First-principles data

Formula  Space group  System  Functional  Remark  Result  measured
Mn2SSe  R-3m  Br substituting for Se, 1 in 7  DFT-PBEsol  -  calculated widest gap in the density of states around E_F 0.477 eV; calculated electronic gap between occupied and empty levels 0.000 eV  -
Si2N2O  Cmc21  neutral N vacancy, 30-atom cell  HSE06@PBE  -  calculated widest gap in the density of states around E_F 2.256 eV; calculated electronic gap between occupied and empty levels 1.709 eV; total spin moment per cell 1 μ_B; largest single-site spin moment (m_max) 0.182 μ_B  -
TaVO₅  Pnma, orthorhombic  -  DFT-HSE06  -  calculated widest gap in the density of states around E_F 3.452 eV; calculated electronic gap between occupied and empty levels 3.452 eV  -
SnO  Pmn2₁, orthorhombic  biaxially strained by +2.4% in the (010) plane  DFT-HSE06  -  calculated widest gap in the density of states around E_F 2.166 eV; calculated electronic gap between occupied and empty levels 2.166 eV  unstrained SnO (P4/nmm): band gap = 0.7 eV (indirect, approximate)
Cd2Zn3SeTe4  Cm  -  HSE03  -  calculated widest gap in the density of states around E_F 1.288 eV; calculated electronic gap between occupied and empty levels 1.288 eV  -
MgZn₂O₃  P3m1, trigonal  -  DFT-HSE06  -  calculated widest gap in the density of states around E_F 2.984 eV; calculated electronic gap between occupied and empty levels 2.984 eV  MgZn2O3 (alloy, P63mc): band gap = 3.99 eV (film, optical transmission)
Hf3ZrO8  Pmm2  -  HSE06@PBE  -  calculated widest gap in the density of states around E_F 6.382 eV; calculated electronic gap between occupied and empty levels 6.382 eV  -
ordered W₀.₅Mo₀.₅S₂  P-6m2, hexagonal  -  HSEsol  -  calculated widest gap in the density of states around E_F 1.369 eV; calculated electronic gap between occupied and empty levels 1.369 eV  W0.5Mo0.5S2 (alloy, P63/mmc): band gap = 1.4 eV (photoluminescence at ambient conditions)
CdZnTe2  P3m1  -  DFT-PBE  -  calculated widest gap in the density of states around E_F 0.661 eV; calculated electronic gap between occupied and empty levels 0.661 eV  -
ordered Hf₀.₅Zr₀.₅O₂  I4₁/a, tetragonal  substitutional Y impurity at the Zr site, sublattice concentration 1/4  PBE0  doubtful: the moment doesn't fit the electron count, so bands are partly filled on this k-mesh  calculated widest gap in the density of states around E_F 5.572 eV; calculated electronic gap between occupied and empty levels 0.000 eV; total spin moment per cell 0.750 μ_B; largest single-site spin moment (m_max) 0.107 μ_B  -
diamond cubic Si  -  Ge substitutional, sublattice concentration 1/32  GFN1-xTB (tight binding)  -  calculated widest gap in the density of states around E_F 0.499 eV; calculated electronic gap between occupied and empty levels 0.499 eV  undoped Si (diamond cubic, Fd-3m): band gap = 1.12 eV (300 K, absorptance spectroscopy with Tauc analysis)
HfSnSi₂O₈  I-4m2, tetragonal  -  DFT-PBE  -  calculated widest gap in the density of states around E_F 2.564 eV; calculated electronic gap between occupied and empty levels 2.564 eV  -
Cd₃S₂Se  Imm2, orthorhombic  -  HSE06@PBE  -  calculated widest gap in the density of states around E_F 1.754 eV; calculated electronic gap between occupied and empty levels 1.754 eV  -
In2AlN3  Cm  neutral N vacancy (site 4 of 6), 24-atom cell  DFT-r2SCAN  -  calculated widest gap in the density of states around E_F 1.478 eV; calculated electronic gap between occupied and empty levels 0.000 eV  -
Sn₃S₄Se₂  P-3m1, trigonal  -  vdW-DF2  -  calculated widest gap in the density of states around E_F 0.532 eV; calculated electronic gap between occupied and empty levels 0.532 eV  -
Ba₃Zr₂HfO₉  P-3m1, trigonal  substitutional In impurity at the Ba site (site 2 of 2), sublattice concentration 1/6  MS2  doubtful  calculated widest gap in the density of states around E_F 1.484 eV  -